Simulation summary

DFT-PBEsol run on tetragonal Ge₂HfTiO₆ (space group #107), at 6 GPa finished: calculated E_gap = 1.46 eV
rev-vdW-DF2 run on tetragonal SnCd₃Se₂Te₂ (space group #99) finished: calculated E_gap = 0.00 eV
HSE06@PBE run on 4H-carborundum, at 5 GPa finished: calculated E_gap = 3.18 eV [experimental value: SiC (4H, P63mc) at ambient pressure: band gap = 3.26 eV (indirect)]
DFT-PBEsol run on monoclinic CoPtNi₂Si₄ (space group #6), ε = +1.6% along [100], all other strain components zero finished: calculated E_gap = 0.00 eV
DFT-PBEsol run on PbSnTe2 (space group Pmma), +0.5% biaxial strain in the (001) plane finished: calculated E_gap = 0.00 eV
WC run on trigonal ScB₂N₃ (space group #156) finished: calculated E_gap = 0.00 eV
hybrid DFT (HSE06) run on GeBi₂Te₄, free-standing 2D crystal finished: calculated E_gap = 1.35 eV
hybrid DFT (HSE06) run on monoclinic In₆Se₇ (space group #11) (remark: doubtful: the step to a band edge, which was taken from another method's bands, may not hold here) finished: calculated E_gap = 0.55 eV [experimental value: band gap = 0.77 eV (20 K, microtransmittance)]
PBE0 run on tetragonal YSc₄GaN₆ (space group #99), constrained to the YSc₄InN₆ lattice finished: calculated E_gap = 1.78 eV
GW (G0W0@PBE) run on tetragonal Ca₂H₂ClBr (space group #99), biaxial ε∥ = -3%, (001) plane finished: calculated E_gap = 6.19 eV
HSE06@PBE run on rhombohedral LiAgTa₂O₆ (space group #155), biaxial ε∥ = +3%, (0001) plane finished: calculated E_gap = 3.93 eV
DFT-PBE run on orthorhombic Hf₂TiRuN₄ (space group #47), at 4 GPa finished: calculated E_gap = 0.00 eV
DFT-PBE run on rock-salt lead monoselenide, biaxial ε∥ = -1%, (111) plane finished: calculated E_gap = 0.29 eV [experimental value: unstrained PbSe (Fm-3m): band gap = 0.27 eV (approximate)]
HSE06@PBE run on cubic BaZrO3 (space group Pm-3m), +1.5% biaxial strain in the (001) plane finished: calculated E_gap = 4.84 eV [experimental value: unstrained BaZrO3 (perovskite, Pm-3m): band gap = 5.0 eV (powder, optical spectroscopy)]
DFT-PBEsol run on Hf₂ZrS₂Se₄, free-standing 2D crystal, ΔL/L0 = +2.25% along the in-plane direction orthogonal to a shortest lattice vector, other dimensions clamped finished: calculated E_gap = 0.62 eV
PBE0@PBE run on rhombohedral MoSTe (space group #160) finished: calculated E_gap = 1.38 eV
hybrid DFT (HSE06) run on rhombohedral barium carbonate (space group #160) finished: calculated E_gap = 6.14 eV
HSE06@PBE run on orthorhombic GaAl₂B₃N₆ (space group #38), at 4 GPa finished: calculated E_gap = 3.26 eV
PBE0 run on SiGe5N8 (space group I-4), +1.5% biaxial strain in the (001) plane, other dimensions held finished: calculated E_gap = 4.01 eV
LDA (VWN) run on monoclinic Cs₂Ge₂Cl₃Br₃ (space group #8) finished: calculated E_gap = 0.31 eV
optB88-vdW run on hexagonal IrAgGa₆ (space group #187) finished: calculated E_gap = 0.00 eV
DFT-PBE run on monoclinic NaLiMn₂O₄ (space group #10), constrained to the NaLiCo₂O₄ lattice finished: calculated E_gap = 0.00 eV
LDA (VWN) run on alpha-lithium aluminium oxide finished: calculated E_gap = 6.12 eV
GW (G0W0@PBE) run on MgZnCl4 (space group P-4m2), +2% uniaxial strain along [110] finished: calculated E_gap = 6.69 eV
HSE06@PBE run on rhombohedral barium metagermanate (space group #155) finished: calculated E_gap = 2.05 eV
DFT (r2SCAN) run on ThCu2Sn2 (space group P4/nmm), -1% biaxial strain in the (001) plane finished: calculated E_gap = 0.00 eV
DFT (LDA) run on Pd2In3 (space group P-3m1) finished: calculated E_gap = 0.00 eV
hybrid DFT (HSE06) run on rhombohedral CdHgSSe (space group #160), at 4 GPa finished: calculated E_gap = 0.85 eV
DFT (LDA) run on orthorhombic Ga₂Al₂SbPAs₂ (space group #39), biaxial ε∥ = -4.5%, (010) plane (remark: doubtful: the gap is so narrow that the bands may be crossed or inverted) finished: calculated E_gap = 0.04 eV
HSEsol run on indium monophosphide finished: calculated E_gap = 1.29 eV [experimental value: band gap = 1.35 eV (300 K)]
optB88-vdW run on tetragonal LaLuGa₂O₆ (space group #121) finished: calculated E_gap = 3.91 eV
DFT (r2SCAN) run on cubic trihafnium tetranitride (space group #220) finished: calculated E_gap = 2.23 eV [experimental value: Hf3N4 (cubic (c-Hf3N4), I-43d): band gap = 1.8 eV]